Compound, Symmetry, Case, Method, Remark, Result, expt.
WSe3, P4/ncc, -, GFN1-xTB (tight binding), doubtful: it relaxed to a cell whose proportions differ from the given one's by over 8%, average volume per atom 26 Å^3/atom, -
In3Ga2P5, I-4m2, "+2.4% uniaxial strain along [100], other dimensions held", HSE03, -, theoretical minimum direct band gap 1.146 eV, -
Li7Ag2N3, R-3m, -, PBE, -, hole conductivity effective mass (directional harmonic mean) 1.450 m_e; Voigt–Reuss–Hill shear modulus 37.93 GPa; E_VRH 94.85 GPa; c11 111.4 GPa; c12 29.83 GPa, -
Y2MnCrO6, P-6m2, -, PBEsol, -, formation enthalpy -2.7 eV/atom, -
AlNbC2, P3m1, -, AM05, doubtful: it includes the strain energy of another functional's geometry, formation enthalpy 0.1 eV/atom, -
TiSiC2, P6_3mc, -0.8% (11-20) biaxial strain, SCAN, -, theoretical E_gap 1.4 eV, -
ScAlSi2O7, C2, -, SevenNet-l3i5 (machine-learned potential), -, compression modulus 166 GPa, -
SnTi4C3Ge2, P3m1, -, PET-MAD-S 1.6 (machine-learned potential), -, c11 129.3 GPa; c12 88.87 GPa; c13 93.64 GPa; c33 210.2 GPa; c44 -140.3 GPa, -
Al7P4As3, Cm, -, PET-OMAD-S (machine-learned potential), without LO-TO splitting, maximum zone-center phonon frequency (no LO-TO splitting) 423 cm^-1, -
YPtIn, P-62m, -, r2SCAN, -, average volume per atom 22 Å^3/atom, -
chalcopyrite LiGaTe2, -, -, PBEsol, -, length of lattice vector a 6.312 Å; cell parameter along the c axis 11.77 Å; crystallographic density D_x 4.702 g/cc; mean distance to the closest neighbouring atom 2.648 Å, "a = 6.338, c = 11.701 Å (chalcopyrite, 300 K, powder XRD)"
B2 CoAl, Pm-3m, at 20 GPa, PBE, -, DOS within ~0.2 eV of E_F 0.365 states/eV per atom; average band velocity magnitude at E_F 3.480 10⁵ m/s, -
In2Bi, P6/mmm, -, PET-OMAD-S (machine-learned potential), -, frequency of the lowest Γ-point optical mode (negative values denote imaginary frequencies) -39.37 cm^-1, -
NiCu2, Fm-3m, -, PBEsol, doubtful, c12 133.8 GPa; ν_VRH 0.472; polycrystalline longitudinal sound velocity 4.316 km/s, -
SnFeGe, Ima2, no spin, LDA, doubtful, DOS within ~0.4 eV of E_F 0.952 states/eV per atom, -
AgCu3Ni2Sn2, Pmm2, -, r2SCAN, -, formation enthalpy 0.1 eV/atom, -
ordered Al0.75In0.25P, Amm2, Imm2 ordering, GFN1-xTB (tight binding), -, average volume per atom 23 Å^3/atom, -
SrAlS2F, P4/mmm, -, LDA, -, Voigt–Reuss–Hill shear modulus 61.76 GPa; E_VRH 151.4 GPa; c11 170.9 GPa; c12 66.08 GPa; c13 43.50 GPa; c33 181.2 GPa, -
RbCl, Fm-3m, on the lattice of KCl, PBE+D3(BJ), -, electron effective mass m* 0.40 m_e, "unstrained RbCl (Fm-3m): electron mass = 1.038 m_e (polaron mass, cyclotron resonance)"
Sn2GeSiO8, C2, -1.5% (001) biaxial strain, PBEsol, -, total energy per atom referenced to zero strain 0.647 meV per atom; half-trace of the in-plane stress tensor (compression negative) -0.124 GPa, -
Sr3Ti2SnO9, P4/mmm, -, PBE, -, average volume per atom 13 Å^3/atom, -
Cd4SSeTe2, P3m1, -0.75% (0001) biaxial strain, WC, -, average volume per atom 30 Å^3/atom, -
wurtzite GaN, P63mc, +2.4% biaxial strain in the (11-20) plane, r2SCAN, -, frequency of the lowest Γ-point optical mode (negative values denote imaginary frequencies) 141.3 cm^-1; mean electronic dielectric constant ε_∞ 5.623; direction-averaged n(0) 2.371, "unstrained GaN (hexagonal, P63mc): electronic permittivity = 5.35 (298 K); unstrained GaN (wurtzite, P63mc): refractive index = 2.33 (visible range)"
ordered Zr0.5Ti0.5Te2, -, "two-dimensional crystal, both in-plane lattice constants changed by -1.5%", LDA, -, work function 5.1 eV, -